First-principles data

rock-salt ThN (Fm-3m), spin polarisation off
functional: r2SCAN meta-GGA
volume: 17.3 A^3/atom
experiment: ThN (Fm-3m): volume 17.01 Å³/atom (diffraction)

ZnCo₇B₁₆O₃₂ (C2)
functional: r²SCAN+U
volume: 7.9 A^3/atom

Sr₂₄Ca₇RhO₃₂ (Pm)
functional: r2SCAN meta-GGA
volume: 16.4 A^3/atom

MnCo₅Al₆ (P4/mmm)
functional: r2SCAN meta-GGA
volume: 11.7 A^3/atom

TcAs4 (P-1)
functional: r2SCAN meta-GGA
volume: 19.4 A^3/atom

LiTaO₃ (Pnma)
functional: r²SCANh
volume: 10.1 A^3/atom
experiment: LiTaO3 (R3c): volume 10.57 Å³/atom (293 K, diffraction)

NaCu₄Sb₂ (R-3m)
functional: r2SCAN meta-GGA
volume: 18.9 A^3/atom

SrTcP (P4/nmm)
functional: r²SCAN+rVV10
volume: 24.3 A^3/atom

TiCu3 (Pmmn)
functional: r2SCAN meta-GGA
volume: 12.6 A^3/atom

YCu₂ (Imma)
functional: r2SCAN meta-GGA
volume: 17.6 A^3/atom
experiment: volume 18.07 Å³/atom (diffraction)

Ti₅Cr (Cmmm)
functional: r2SCAN meta-GGA
volume: 17.0 A^3/atom

Er₂Ti₂O₇ (Fd-3m)
functional: r²SCAN+rVV10
volume: 11.4 A^3/atom